Computed values

When CdHgSSe [P3m1] is calculated with Stillinger-Weber (force field), the atomic volume is 26.4 Å^3/atom.
We ran PBE on GaAlNP [Pmm2] (remark: without LO-TO splitting) and found that its highest-frequency Γ mode without LO–TO splitting is 547 cm-1.
When SnGeSb4Te8 [C2/m] is calculated with LDA (remark: doubtful: it includes the strain energy of another functional's geometry), the formation energy is -0.02 eV atom⁻¹.
We ran PBEsol on cubic europium titanate (under 9 GPa pressure) and found that its lattice parameter a is 3.824 Å, its density ρ is 7.357 g/cc, its mean NN distance is 2.071 Å, its shortest center-to-vertex distance in the Eu coordination polyhedron is 2.704 Å, its d_max from Eu to its first coordination shell is 2.704 Å and its volume change is -4.145 %. In the lab, EuTiO3 (cubic perovskite, Pm-3m) at ambient pressure shows a = 3.89 Å. In the lab, EuTiO3 (perovskite type, Pm-3m) at ambient pressure shows a density of 6.952 g/cm³ (X-ray cell volume).
When Hf₃Nb [Pmm2] (constrained to the Hf₃Zr lattice) is calculated with r²SCAN, the calculated energy gap is 0.00 eV. In experiments on unstrained Hf0.75Nb0.25 (alloy), the band gap is 0 eV (a metal, no gap).
We ran vdW-DF on Sc₂AuGaGe₂ [Pmm2] and found that its density of electronic states g(E) within roughly 0.2 eV on either side of the Fermi level is 0.544 states/eV per atom.
When GeSnSTe [Amm2] is calculated with MS2 (remark: doubtful: so small a gap may close between the k-points), the calculated energy gap is 0.03 eV.
When Pb₂SSe [Fd3̄m] is calculated with PET-OMAD-S (machine-learned potential), the bulk modulus B0 is 51 GPa.
When MgCdTe₂ [P3m1] ((0001) biaxial strain, ε = +1.5%) is calculated with GW (G₀W₀@PBEsol), the calculated energy gap is 2.07 eV.
When Fe₅Pt₂Ni₃ [P4/mmm] (+1% biaxial strain parallel to (001), zero out-of-plane strain) is calculated with PBEsol (remark: doubtful), the strain energy is 3.449 meV/atom.
We ran PBE on TaNbW₂ [P2/m] (+1.5% uniaxial deformation along [010]) and found that its d_max from Ta to its first coordination shell is 2.826 Å and its mean transverse normal strain is -0.570 %.
When GaSc₃O₆ [R3] (+1% biaxial strain parallel to (0001), zero out-of-plane strain) is calculated with HSE06, the calculated energy gap is 6.00 eV.
We ran PBE on Mg₄HfSiO₈ [C2/m] (+1% uniaxial deformation along [010]) and found that its average electron effective mass is 0.41 m0.
We ran PBE+D3(BJ) on CuIn₂AsS₂ [I4̄m2] (constrained to the CuIn₂SbS₂ lattice) and found that its calculated energy gap is 0.00 eV.
When SiGe [R3m] ((0001) biaxial strain, ε = +1%) is calculated with PBEsol, the lattice parameter a is 7.914 Å, the c is 9.564 Å, the density ρ is 3.869 g/cc, the mean NN distance is 2.392 Å, the shortest center-to-vertex distance in the Si coordination polyhedron is 2.382 Å and the d_max from Si to its first coordination shell is 2.416 Å.
When FeNi2 [I4/mmm] is calculated with PET-OMat-S (machine-learned potential), the C44 is 121.4 GPa, the isotropic Poisson ratio (VRH) is 0.282, the longitudinal wave velocity of the polycrystalline aggregate is 5.628 km/s, the aggregate shear-wave velocity VS is 3.099 km/s and the Debye temperature from elastic constants is 461.9 K.
When Ge2Si [P3m1] (-0.75% uniaxial strain along [11-20]) is calculated with PBEsol (remark: doubtful: the gap is so narrow that the bands may be inverted), the average electron effective mass is 0.29 m0.
We ran LDA on NaBiS2 [R-3m] (-1.6% biaxial strain in the (0001) plane) and found that its atomic volume is 22.6 Å^3/atom.
When LaNbCoAu [Amm2] is calculated with PET-OMat-S (machine-learned potential), the Hill shear modulus is 24.42 GPa, the polycrystalline Young's modulus (Hill) is 67.87 GPa, the isotropic Poisson ratio (VRH) is 0.390, the longitudinal wave velocity of the polycrystalline aggregate is 3.763 km/s, the aggregate shear-wave velocity VS is 1.601 km/s and the Debye temperature from elastic constants is 194.5 K.
When Al2Ga2P3As [Pm] (at 2 GPa) is calculated with PET-MAD-S 1.6 (machine-learned potential), the atomic volume is 20.5 Å^3/atom.
We ran PBE on ScInGa₂N₄ [Pm] (+1.5% uniaxial deformation along [100]) and found that its lowest Γ-point phonon frequency excluding acoustic modes (imaginary reported as negative) is 99.04 cm-1.
When In₃ScO₆ [R3] ([11̄00], [112̄0] shear strain component = +4.5%) is calculated with HSE03, the calculated energy gap is 3.21 eV.
We ran PBEsol on RuGeS₄ [Cmmm] (under 2.5 GPa pressure) and found that its calculated energy gap is 0.00 eV.
We ran PBE on BaMnSb₂ [I4/mmm] ((001) biaxial strain, ε = -1.2%) (remark: not the ground state) and found that its lattice parameter a is 4.429 Å, its c is 24.94 Å, its density ρ is 5.917 g/cc, its mean NN distance is 3.055 Å, its shortest center-to-vertex distance in the Mn coordination polyhedron is 2.748 Å and its d_max from Mn to its first coordination shell is 2.748 Å. When unstrained BaMnSb2 (I4/mmm) is measured, a = 4.53, c = 24.34 Å (diffraction).